First-principles data

Formula	Symmetry	System	Method	Remark	Result	measured
Pb2MgS2Se	P-3m1	biaxial ε∥ = +1%, (0001) plane	PBE0	-	computed min. direct gap 1.862 eV	-
zinc-blende ZnS	F-43m	-	revTPSS	doubtful: it includes the strain energy of another functional's geometry	total energy with respect to the P63mc structure -0.50 meV/atom	-
Ga2CO	P3m1	-	SevenNet-l3i5 (machine-learned potential)	-	shear modulus (VRH average) 53.50 GPa; VRH Young's modulus 141.6 GPa; stiffness matrix element C11 240.1 GPa; stiffness matrix element C12 136.2 GPa; stiffness matrix element C13 79.48 GPa; stiffness matrix element C33 171.2 GPa	-
Cu2SnS3	Cm	atomic ordering with Cm symmetry	r²SCAN	-	crystallographic density Dx 4.713 g/cc; mean NN distance 2.305 Å; unit cell dimension a 6.667 Å; lattice constant b 11.54 Å; c 6.642 Å; cell angle beta (conventional cell) 109.4 deg	Cu2SnS3 (cubic, F-43m): density 4.69 g/cm³ (X-ray density)
rutile NiF2	P42/mnm	biaxial ε∥ = +1.6%, (001) plane	optB86b-vdW	-	largest local spin magnetic moment μ_spin 1.600 Bohr magnetons	unstrained NiF2 (rutile, P42/mnm): ordered moment 2 μB (for Ni)
Ru2Ge3	I4/mmm	-	PBE	-	product of resistivity and electron mean free path, averaged over directions 12.01 10⁻¹⁶ Ω m²; in-plane ρ0 × λ (⊥ c) 10.37 10⁻¹⁶ Ω m²; ρ × λ parallel to the c axis 17.56 10⁻¹⁶ Ω m²	-
HoRh3Ni3Si4	P-6m2	-	PBE	-	formation energy from the elements -0.86 eV per atom	-
WSTe	P-6m2	under uniaxial strain of +3.6% in the [11-20] direction	PBEsol0	doubtful: it includes the strain energy of another functional's geometry	energy relative to the unstrained structure 19.03 meV/atom	-
Cu2InAlO4	C2/m	-	PBE+U	doubtful	hole effective mass mh* harmonically averaged over directions 2.946 m0	-
Cu2AlB2	Cmmm	-	SevenNet-l3i5 (machine-learned potential)	-	incompressibility 172 GPa	-
Ni2InSb	Pmma	-	MACE-MPA-0 (machine-learned potential)	-	formation energy from the elements -0.18 eV per atom	-
K6NiO4	P63mc	-	PBE+U	-	magnetic moment per atom 0.18 μB per atom	-
Mg5Cd3S8	P222	-0.5% uniaxial strain along [100]	HSE06@PBE	-	computed electronic band gap 3.42 eV	-
TaWTe4	P-6m2	-	optB88-vdW	-	density of states within about 0.2 eV of the Fermi energy 0.498 states/eV per atom	-
ZnTe	F-43m	biaxial ε∥ = +0.5%, (110) plane	PBEsol	-	lowest optical phonon frequency at Γ (imaginary shown as negative) 178.3 cm⁻¹	-
Sn2OF2	C2/m	-	rev-vdW-DF2	-	computed electronic band gap 2.43 eV	-
Ge-III	-	under uniaxial strain of +1.5% in the [110] direction	PBE	-	energy relative to the unstrained structure 1.420 meV/atom; uniaxial stress σ (positive in tension) 1.411 GPa	-
willemite-II Si3N4	-	under uniaxial strain of +2% in the [111] direction	r²SCAN	-	mean atomic volume 9.7 Å³/atom	unstrained Si3N4 (P63/m): volume 10.40 Å³/atom (295 K, diffraction)
GeBiSbSe4	I-4m2	-	MACE-MPA-0 (machine-learned potential)	without LO-TO splitting	top zone-centre optical mode 138 cm⁻¹	-
MnBi2Se4	C2/m	-1.5% biaxial strain in (001), no Poisson relaxation	PBEsol	-	mean NN distance 2.671 Å; distance from manganese to the closest atom in its first coordination shell 2.527 Å; largest Mn–ligand distance in the first coordination shell 2.685 Å	-
In2GaSb3	P-3m1	-	PBE	-	formation energy from the elements 0.04 eV per atom	-
Ru2Pt	C2/c	-	PBE	-	mean atomic volume 14.3 Å³/atom	-
CuPb2Sn2	Ccc2	-	PET-OMAD-S (machine-learned potential)	-	lowest optical phonon frequency at Γ (imaginary shown as negative) 25.55 cm⁻¹	-
Ag2Mn3BiO8	R-3m	-	PBE+U	-	mean atomic volume 12.9 Å³/atom	-
NbW3Mo2	Amm2	+2.25% uniaxial strain along [010], other dimensions held	PBEsol	-	energy relative to the unstrained structure 10.48 meV/atom; uniaxial stress σ (positive in tension) 9.630 GPa	-
LiNbO3	Pna21	-	SevenNet-l3i5 (machine-learned potential)	-	formation energy from the elements -2.45 eV per atom	LiNbO3 (R3c): formation enthalpy -1338 kJ/mol
Zr6PtGa2	P-62m	-	revPBE	-	density of states within about 0.2 eV of the Fermi energy 1.066 states/eV per atom	-
BaSnO2	P4mm	-	LDA	-	CBM effective mass 0.34 m0	-
SrCdF4	R-3m	under 8 GPa pressure	MACE-MPA-0 (machine-learned potential)	-	mean atomic volume 14.1 Å³/atom	-
stannite Cu2HgSiTe4	-	biaxial ε∥ = -1.2%, (001) plane	PBEsol	-	energy relative to the unstrained structure 1.621 meV/atom; average in-plane stress (tensile positive) -0.767 GPa	-
InGaZnO4	R3m	under uniaxial strain of -0.5% in the [11-20] direction	PBE	-	CBM effective mass 0.18 m0	unstrained InGaZnO4 (R-3m): electron mass 0.2 m_e (Seebeck coefficient against carrier density)
Cs2YAuCl6	Fm-3m	-	PBE	-	crystallographic density Dx 3.987 g/cc; mean NN distance 2.894 Å; unit cell dimension a 10.84 Å; average distance from the Cs site to its 12 nearest neighbors 3.833 Å	-